Q: What does DFT (LDA) give for V₂AlC MAX phase (P6₃/mmc)?
A: The mean density of states in a window of roughly ±0.2 eV centred on E_F is 0.567 states/eV per atom.

Task: estimate the WC result for α-WO₃ (P4/ncc) (uniaxial strain ε = -1.5% along [001]) (remark: doubtful: the cell's symmetry or starting geometry may have kept it from a lower structure).
Answer: effective mass of electrons 0.22 mₑ
In experiments on unstrained WO3 (P21/c), the electron mass is 0.9 m_e (298 K, approximate value).

Q: What does DFT-PBEsol give for In2Ga2P3As (Pm)?
A: The V/N is 23.4 Å3/atom.

Q: What does r²SCAN+rVV10 give for Ti₂Pt₂S₃Se₅ (Pm)?
A: The photon energy at which the absorption coefficient reaches 10 μm⁻¹ is 1.189 eV, the power reflection coefficient at 589 nm is 46.17 %, the refractive index n (λ = 589 nm) is 3.679, the refractive index n (λ = 193 nm) is 1.671 and the extinction coefficient at 193 nm is 1.186.

Q: What does r²SCAN+SOC give for PdSe₂ (Pnnm)?
A: The V/N is 20.8 Å3/atom.
Measurements on PdSe2 (Pbca) find a volume of 21.20 Å³/atom (diffraction).

Task: estimate the PET-OMAD-S (machine-learned potential) result for Mg₃Zn₄Si₂ (P6̄2m) (remark: without LO-TO splitting).
Answer: maximum zone-center phonon frequency (no LO-TO splitting) 298 1/cm

Q: What does DFT-PBEsol give for V₆WCr (P4/mmm)?
A: The V/N is 13.1 Å3/atom.

Task: estimate the DFT-r2SCAN result for Hg₅Al₂ (I4/mmm) (at 2.5 GPa).
Answer: power reflection coefficient at 589 nm 86.95 %, refractive index n (λ = 589 nm) 1.418, extinction coefficient at 589 nm 6.134, refractive index n (λ = 193 nm) 0.301 and extinction coefficient at 193 nm 1.451

Q: What does DFT-PBEsol give for Ca₃PbSe₄ (P4/mmm)?
A: The C13 is 17.65 GPa, the C33 is 122.0 GPa, the C44 is 21.49 GPa, the ν_VRH is 0.248, the longitudinal wave speed c_L in a polycrystal is 4.328 km/s and the S-wave velocity of the polycrystalline material is 2.504 km/s.

Task: estimate the DFT-PBEsol result for LiAgSc₂Se₄ (I4̄).
Answer: directional harmonic mean hole mass ⟨1/m_h*⟩⁻¹ 1.765 mₑ, Voigt–Reuss–Hill shear modulus 7.48 GPa, isotropic Young's modulus in the Voigt–Reuss–Hill (VRH) scheme 21.15 GPa, C11 46.29 GPa and C12 36.24 GPa

Task: estimate the rVV10 result for C₆H₁₆ClN (P31c) (at 1.5 GPa) (remark: without LO-TO splitting).
Answer: maximum zone-center phonon frequency (no LO-TO splitting) 3067 1/cm

Q: What does DFT-r2SCAN give for RbYbSe₂ (R3̄m) ((0001) biaxial strain, ε_∥ = +1%, ε_⊥ = 0) (remark: doubtful: two programs disagree under PBEsol)?
A: The half-trace of the in-plane stress tensor (compression negative) is 0.993 GPa.

Task: estimate the r²SCAN+rVV10 result for C₅H₆N₂O₅ (P1̄) ((001)-plane biaxial strain: +2.4%).
Answer: V/N 9.0 Å3/atom
Experimentally, unstrained C5H6N2O5 (P-1) has a volume of 9.51 Å³/atom (298 K, diffraction).

Task: estimate the DFT-PBEsol result for Rb3SiTe3 (C2/m).
Answer: effective mass of electrons 0.52 mₑ

Task: estimate the HSEsol result for VTiMoS₆ (P3m1).
Answer: net magnetic moment μ 0.11 μB/atom

Q: What does DD-RSH-CAM give for Cd₂AlIn₃O₈ (R3̄m)?
A: The calculated electronic band gap is 3.95 eV.